{"formula": "Ti3TaIn2", "sg": "P4/mmm", "xc": "PET-MAD-S 1.6 (machine-learned potential)", "Voigt–Reuss–Hill shear modulus [GPa]": 29.27, "VRH-averaged elastic modulus E [GPa]": 79.93, "elastic stiffness c11 [GPa]": 115.8, "elastic stiffness c12 [GPa]": 106.3, "elastic stiffness c13 [GPa]": 79.04, "elastic stiffness c33 [GPa]": 131.1}
{"formula": "NbSi3C4", "sg": "Cm", "xc": "MACE-MPA-0 (machine-learned potential)", "remark": "without LO-TO splitting", "highest Γ-point phonon frequency [cm-1]": 658}
{"formula": "Ce2N2S", "sg": "P-3m1", "case": "on the lattice of Ce2N2Se", "xc": "HSE06", "remark": "without LO-TO splitting", "highest Γ-point phonon frequency [cm-1]": 496}
{"formula": "Ga2Cd2AgCuSe6", "sg": "P1", "xc": "r2SCAN+rVV10", "average volume per atom [Å3/atom]": 25}
{"formula": "ScCu2YO4", "sg": "P-3m1", "xc": "LDA", "formation energy per atom [eV per atom]": -2.6}
{"formula": "BaTeF6", "sg": "C2/m", "xc": "SevenNet-l3i5 (machine-learned potential)", "formation energy per atom [eV per atom]": -2.8}
{"formula": "Cd3MgSTe3", "sg": "R3m", "xc": "r²SCAN", "lowest zone-center optical phonon frequency (negative if imaginary) [cm-1]": 23.73, "directionally averaged lattice thermal conductivity κL at 300 K [W m-1 K-1]": 4.095, "κph(300 K) perpendicular to the c axis [W m-1 K-1]": 4.378, "mean phonon thermal conductivity κph at 300 K, excluding phonon-isotope scattering [W m-1 K-1]": 4.171}
{"formula": "ScSbV2O8", "sg": "P2", "xc": "HSE06", "formation energy per atom [eV per atom]": -2.4}
{"formula": "SbScSe2Te", "sg": "Cm", "xc": "rVV10", "formation energy per atom [eV per atom]": -0.9}
{"formula": "MgGaAlSe2Te2", "sg": "P1", "xc": "PBEsol", "formation energy per atom [eV per atom]": -0.7}
{"formula": "InZnPtBa", "sg": "R3m", "case": "+0.75% uniaxial strain along [0001]", "xc": "PET-OMAD-S (machine-learned potential)", "lowest zone-center optical phonon frequency (negative if imaginary) [cm-1]": 56.35}
{"formula": "SnAg4Sb", "sg": "P4/mmm", "xc": "r2SCAN+SOC", "formation energy per atom [eV per atom]": 0.1}
{"formula": "SrAuO2", "sg": "C2/m", "xc": "PET-OMAD-S (machine-learned potential)", "lowest zone-center optical phonon frequency (negative if imaginary) [cm-1]": 52.74, "directionally averaged lattice thermal conductivity κL at 300 K [W m-1 K-1]": 4.372, "mean phonon thermal conductivity κph at 300 K, excluding phonon-isotope scattering [W m-1 K-1]": 4.388}
{"formula": "wurtzite InP", "sg": "P63mc", "case": "+1.5% shear strain between [11-20] and [0001]", "xc": "HSE06", "calculated Eg (direct) [eV]": 1.421, "strain energy [meV per atom]": 0.532, "shearing stress (τ) [GPa]": 0.442, "measured": "InP (P63mc): band gap = 1.42 eV (nanostructure, 300 K, photoluminescence)"}
{"formula": "AgK2RbO2", "sg": "I4/mmm", "xc": "PET-OMat-S (machine-learned potential)", "bulk modulus B [GPa]": 28}
{"formula": "GaInAsSb", "sg": "Cc", "xc": "LDA", "remark": "doubtful: it includes the strain energy of another functional's geometry", "formation energy per atom [eV per atom]": -0.2}
{"formula": "TeBiI", "sg": "P3m1", "xc": "r2SCAN+D3(BJ)", "average volume per atom [Å3/atom]": 39}
{"formula": "LaCo2Ag", "sg": "P4/mmm", "xc": "PBEsol", "bulk modulus B [GPa]": 106}
{"formula": "orthorhombic GaLaO3", "xc": "PBEsol", "lowest zone-center optical phonon frequency (negative if imaginary) [cm-1]": 75.14}
{"formula": "C2Cl4S2", "sg": "P2_1/c", "case": "at 1.5 GPa", "xc": "GLLB-SC", "calculated Eg [eV]": 4.8}
{"formula": "HGaO2", "sg": "Cmc2_1", "xc": "r2SCAN+rVV10", "average volume per atom [Å3/atom]": 9, "measured": "HGaO2 (Pnma): volume = 8.21 Å³/atom (303 K, diffraction)"}
{"formula": "AlB6N4P3", "sg": "R3m", "case": "-1.5% biaxial strain in the (0001) plane", "xc": "PBEsol", "average volume per atom [Å3/atom]": 9}
{"formula": "Li2CaSiSTe3", "sg": "Cm", "xc": "HSE06", "calculated Eg [eV]": 1.8}
{"formula": "TiS3", "sg": "Cmcm", "case": "+1.5% biaxial strain in the (010) plane", "xc": "GFN1-xTB (tight binding)", "remark": "doubtful: it relaxed to a cell whose proportions differ from the given one's by over 8%", "calculated Eg (direct) [eV]": 0.640, "measured": "unstrained TiS3 (P21/m): band gap = 1.3 eV"}
{"formula": "galena (PbS)", "case": "-2% biaxial strain in the (111) plane", "xc": "PBEsol", "strain energy [meV per atom]": 5.174, "average in-plane normal stress (+ tensile, − compressive) [GPa]": -1.618}
{"formula": "B1 ZrN", "xc": "PBEsol", "average volume per atom [Å3/atom]": 12, "measured": "volume = 11.99 Å³/atom (diffraction)"}
{"formula": "ZnAgZr", "sg": "P-6m2", "xc": "LDA (VWN)", "average vF [10⁵ m/s]": 4.020}
{"formula": "CoAl", "sg": "P213", "xc": "r²SCAN", "remark": "without LO-TO splitting", "highest Γ-point phonon frequency [cm-1]": 426}
{"formula": "BAl2N3", "sg": "Cc", "case": "+2% biaxial strain in the (100) plane", "xc": "PBEsol", "lowest zone-center optical phonon frequency (negative if imaginary) [cm-1]": 244.9, "mean high-frequency relative permittivity": 4.926, "orientationally averaged refractive index in the long-wavelength limit": 2.219}
{"formula": "Sc4Sb3Se", "sg": "Pm-3m", "xc": "PET-OMAD-S (machine-learned potential)", "average volume per atom [Å3/atom]": 23}
{"formula": "Mo5Nb2Ta", "sg": "I4/mmm", "xc": "r²SCAN", "basal-plane resistivity due to electron-phonon scattering at 300 K [μΩ-cm]": 4.667, "phonon-limited electrical resistivity ρc at 300 K [μΩ-cm]": 4.713, "electron-phonon coupling constant λ": 0.259, "electron mean free path at 300 K [nm]": 17.74}
{"formula": "Y2SbTe", "sg": "R3m", "xc": "PET-MAD-S 1.6 (machine-learned potential)", "remark": "without LO-TO splitting", "highest Γ-point phonon frequency [cm-1]": 172}